Task: estimate the DFT (LDA) result for HgIn2PbCl4 (mercury indium lead chloride) in #12.
Answer: computed band gap E_g 1.04 eV

Task: estimate the DFT-HSE06 result for ordered InP0.5Sb0.5(100) in #5 (film thickness 17.5 Å).
Answer: computed band gap E_g 1.17 eV

Q: What does DFT-HSE06 give for the (110) facet of Zr-Pd-Ni-Sn compound ZrPdNiSn in #216 (film thickness 6.8 Å)?
A: The computed band gap E_g is 0.00 eV.

Task: estimate the AM05 result for Ga5N3SSe2 in #25.
Answer: computed band gap E_g 0.00 eV

Task: estimate the DFT-PBEsol result for Br2Cl2Cs2Pb(100) in #139 (film thickness 11.2 Å).
Answer: computed band gap E_g 2.99 eV

Task: estimate the HISS result for the Fe-Pt-Cu compound FePtCu in #44.
Answer: computed band gap E_g 0.00 eV

Q: What does DFT-PBEsol give for CHf4N in #65?
A: The computed band gap E_g is 0.00 eV.

Q: What does r2SCAN+SOC give for the (100) facet of La-Ag-Al compound LaAg4Al2 in #139 (film thickness 10.4 Å)?
A: The computed band gap E_g is 0.00 eV.

Q: What does DFT-r2SCAN give for SScSe(001) in #12 (film thickness 5.0 Å)?
A: The computed band gap E_g is 1.54 eV.

Task: estimate the M06-SX result for Na4CuAgCl6 (sodium copper silver chloride) in #65.
Answer: computed band gap E_g 3.44 eV

Task: estimate the DFT-HSE06 result for SrS3 (strontium sulfide) in #41.
Answer: computed band gap E_g 2.13 eV

Task: estimate the DFT-HSE06 result for the (010) surface of Sn2Ge3Te5 in Cm (6.4 Å film).
Answer: computed band gap E_g 0.57 eV

Q: What does WC give for the (010) facet of Hf3P (hafnium phosphide) in #63 (film thickness 15.4 Å)?
A: The computed band gap E_g is 0.00 eV.

Task: estimate the DFT-PBEsol result for the (100) surface of Ru2CoNiAl4 in I4/mmm (6.2 Å film).
Answer: computed band gap E_g 0.00 eV

Q: What does DFT-PBEsol give for the (001) facet of V-Mn compound V10Mn in #12 (film thickness 9.7 Å)?
A: The computed band gap E_g is 0.00 eV.

Task: estimate the HSE03+SOC result for TaTe2 (tantalum telluride) in #160.
Answer: computed band gap E_g 0.00 eV
Experimentally, TaTe2 (C2/m) has a band gap of 0 eV (metallic, no gap).